Calculated properties

formula; space group; system; method; volume [Å³ per atom]; lab value
hexagonal titanium diboride; -; -; DFT-PBEsol; 8; volume 8.55 Å³/atom (diffraction)
antifluorite dilithium telluride; -; -; DFT-PBEsol; 22; volume 22.93 Å³/atom (diffraction)
zinc-blende boron monophosphide; F-43m, no. 216; at 5 GPa; SevenNet-l3i5+D3(BJ) (machine-learned potential); 11; BP (F-43m) at ambient pressure: volume 11.77 Å³/atom (diffraction)
HgZn2SSe2; I-4m2; -; DFT-PBEsol; 23; -
A15 V3Sn; Pm-3n; -; LAK; 16; volume 15.44 Å³/atom (diffraction)
wurtzite germanium carbide; -; -1% biaxial strain in the (0001) plane; PET-OMAD-S+D3(BJ) (machine-learned potential); 11; -
alpha-titanium; P6_3/mmc, no. 194; -; GFN1-xTB (tight binding); 18; volume 17.64 Å³/atom (diffraction)
hcp yttrium; P6_3/mmc, no. 194; -; DFT-PBE; 33; volume 33.18 Å³/atom (diffraction)
boron nitride; P-6m2, no. 187; -; DFT (LDA); 9; BN (F-43m): volume 5.91 Å³/atom (diffraction)
rutile germanium oxide; P4_2/mnm, no. 136; -1.5% biaxial strain in the (001) plane; DFT-PBEsol; 9; unstrained GeO2 (P42/mnm): volume 9.26 Å³/atom (diffraction)
cadmium(II) telluride; -; +0.5% biaxial strain in the (001) plane; SCAN; 35; unstrained CdTe (F-43m): volume 34.01 Å³/atom (diffraction)
ThCr2Si2-type LaCo2Si2; -; -; DFT-PBEsol; 16; volume 16.27 Å³/atom (diffraction)
alpha-MgH2; P42/mnm; at 2.5 GPa; PW91; 10; MgH2 (P42/mnm) at ambient pressure: volume 10.27 Å³/atom (diffraction)
zinc-blende cadmium(II) sulfide; F-43m, no. 216; +3.6% uniaxial strain along [111]; Stillinger-Weber (force field); 25; unstrained CdS (F-43m): volume 24.81 Å³/atom (diffraction)
antifluorite dipotassium telluride; -; -; DFT-PBEsol; 44; volume 45.15 Å³/atom (diffraction)
AlBN2; R3m, no. 160; -; DFT-PBEsol; 8; -
GaB2N2P; I-4m2; -; MACE-MPA-0 (machine-learned potential); 10; -
wurtzite zinc telluride; -; -; AM05; 28; volume 27.59 Å³/atom (diffraction)
Ti2CSn MAX phase; -; -; DFT-r2SCAN; 15; -
zinc-blende beryllium selenide; -; -; DFT (LDA); 16; -
Hg2SeS; P-4m2, no. 115; -; WC; 28; -
rock-salt lead monoselenide; -; +4.5% uniaxial strain along [001]; WC; 30; unstrained PbSe (Fm-3m): volume 28.45 Å³/atom (120 K, diffraction)
LuAuGe; P63mc; -; MACE-MPA-0 (machine-learned potential); 20; volume 19.68 Å³/atom (diffraction)
InAl2As3; P3m1, no. 156; -; DFT-PBEsol; 25; -